DFT results

[RPBE] Mg₃ZnS₂Se₂ (I4/mmm): calculated min. direct gap = 1.329 eV
[MACE-MPA-0 (machine-learned potential)] CoAuZn₃ (P3m1): average volume per atom = 15.8 A^3/atom
[optB88-vdW] antifluorite magnesium silicide: bulk modulus = 58 GPa [measured: bulk modulus = 55 GPa (Voigt average from measured stiffnesses)]
[HSE06@PBE] AlInO₃ (R3c), (0001)-plane biaxial strain: +0.8%: calculated min. direct gap = 3.950 eV
[PBE+D3(BJ)] InAlAs₂ (F-43m): E_f = -0.30 eV per atom
[DFT-PBE] chalcopyrite ZnSiAs2 (I-42d), -3% biaxial strain in the (100) plane: conduction-band effective mass = 0.35 m₀
[PBE+D3(BJ)] Al2SeS (P3m1), +1.6% biaxial strain in the (0001) plane (remark: without LO-TO splitting): ω_max(Γ) = 470 1/cm
[DFT-PBE] Mg2C2O3Te3 (C2) (remark: doubtful): mean clamped-ion dielectric constant = 5.615, isotropically averaged refractive index n(λ → ∞) = 2.369
[DFT-PBEsol] KTiHf₂O₆ (Amm2): lattice constant a = 8.120 angstrom, lattice parameter b = 5.610 angstrom, c = 5.930 angstrom, volumetric mass density = 6.639 g/cm3, ⟨dNN⟩ = 2.055 angstrom
[DFT-PBEsol] Ca₂PbSn₅ (Pmmm): bulk modulus = 49 GPa
[DFT (LDA)] delta-titanium mononitride, (001)-plane biaxial strain: +3%: average volume per atom = 9.5 A^3/atom [measured: unstrained TiN (Fm-3m): volume = 9.51 Å³/atom (diffraction)]
[DFT-PBE] CrCoSi6As6 (P21): max. atomic spin moment ms = 2.620 μ_B
[DFT-PBEsol] Cd₅S₃Se₂ (R3m): E_f = -0.61 eV per atom
[DFT-PBE] Ba₃Ti₂SnO₉ (P4/mmm), (100)-plane biaxial strain: +0.8%: average volume per atom = 13.7 A^3/atom
[DFT-PBEsol] W₃MoO₁₂ (P4), under uniaxial strain of +1% in the [001] direction: calculated min. direct gap = 0.735 eV
[MEAM (force field)] B2 iron monoaluminide, (001)-plane biaxial strain: +2.4%: average volume per atom = 12.7 A^3/atom [measured: unstrained FeAl (Pm-3m): volume = 12.32 Å³/atom (diffraction)]
[DFT-PBE] GeSnSe₄, freestanding sheet (remark: without LO-TO splitting): ω_max(Γ) = 272 1/cm
[DFT-r2SCAN] Ag₂CuSn (Pmm2): lattice constant a = 4.653 angstrom, lattice parameter b = 5.947 angstrom, c = 5.007 angstrom, volumetric mass density = 9.541 g/cm3, ⟨dNN⟩ = 2.842 angstrom
[HSE06@PBE] WMoTe₄ (P-6m2): calculated min. direct gap = 1.519 eV
[HSE06@PBE] HfO2 (P42/nmc), +3% biaxial strain in the (110) plane: calculated min. direct gap = 6.402 eV [measured: unstrained HfO2 (phase not stated): smallest direct gap = 5.9 eV]
[PBE+D3(BJ)] trigonal tellurium (P3₁21), +3% biaxial strain in (0001), no Poisson relaxation: lowest zone-center optical phonon frequency (negative if imaginary) = 79.08 1/cm
[PET-OMat-S (machine-learned potential)] BaLi₂ (P6/mmm): lowest zone-center optical phonon frequency (negative if imaginary) = 155.2 1/cm
[DFT-PBEsol] Sn₂Ge₃Te₅ (C2/m): E_f = -0.16 eV per atom
[DFT-PBE] ZrReS₄ (P-6m2): calculated energy band gap = 0.00 eV